First-principles data

Formula & Symmetry & System & Method & Result & measured \\
\hline
Pt & Fm-3m & - & r2SCAN+rVV10 & shear modulus 55 GPa; Young's modulus 155 GPa & shear modulus = 61 GPa (polycrystal, 291 K, pure, cast), Young's modulus = 171 GPa (face-centered cubic) \\
MgZn2Se3 & Imm2 & - & r2SCAN+rVV10 & lattice thermal conductivity along a at 300 K by the Boltzmann equation in r2SCAN 14.82 W/(m K); lattice thermal conductivity along b at 300 K by the Boltzmann equation in r2SCAN 12.91 W/(m K); lattice thermal conductivity along c at 300 K by the Boltzmann equation in r2SCAN 12.81 W/(m K); free path beyond which half of the heat is carried at 300 K by the Boltzmann equation in r2SCAN 165.9 nm; mean lattice thermal conductivity with one isotope of each element at 300 K by the Boltzmann equation in r2SCAN 14.11 W/(m K); share of the heat-carrying phonons' scattering that is by four-phonon collisions at 300 K by the Boltzmann equation in r2SCAN 14.6 % & MgZn2Se3 (alloy, P63mc): thermal conductivity = 2.287 W/(m K) (295 K, photopyroelectric calorimetry) \\
AgAlO2 & P6_3/mmc & - & r2SCAN & density 6.29 g/cm³; energy above competing phases -59 meV/atom; cohesive energy 5.22 eV/atom & - \\
Ta4Nb3 & R-3m & - & r2SCAN+D4 & volume 18 Å³ per atom & - \\
CuMg2InSe4 & Cm & - & r2SCAN & lattice thermal conductivity in its best direction at 300 K by the Boltzmann equation in r2SCAN 4.42 W/(m K) & - \\
MgHgS2 & P-4m2 & temperature: 300, mass of: Hg, mass: 65.4 & Boltzmann equation in r2SCAN, with Hg's mass set to 65.4 & share of the lattice thermal conductivity that is tunnelling between modes at 300 K by the Boltzmann equation in r2SCAN, with one element's mass changed 5.00 %; share of the heat-carrying phonons' scattering that is by four-phonon collisions at 300 K by the Boltzmann equation in r2SCAN, with one element's mass changed 33.0 %; free path beyond which half of the heat is carried at 300 K by the Boltzmann equation in r2SCAN, with one element's mass changed 11.4 nm; lattice thermal conductivity along a at 300 K by the Boltzmann equation in r2SCAN, with one element's mass changed 3.63 W/(m K); lattice thermal conductivity along b at 300 K by the Boltzmann equation in r2SCAN, with one element's mass changed 3.63 W/(m K); lattice thermal conductivity along c at 300 K by the Boltzmann equation in r2SCAN, with one element's mass changed 2.31 W/(m K) & - \\
Sr2MnMoO6 & I4/mmm & - & r2SCAN & largest atomic moment 3.18 μB; magnetisation 0.31 T; lead of parallel spins over the best other order 59 meV per magnetic atom & Sr2MnMoO6 (P21/c): ordered moment = 4.17 μB (for Mn, 1.8 K, neutron powder diffraction) \\
NdCd6 & P4/mmm & - & r2SCAN & shear modulus 24 GPa; Young's modulus 64 GPa & - \\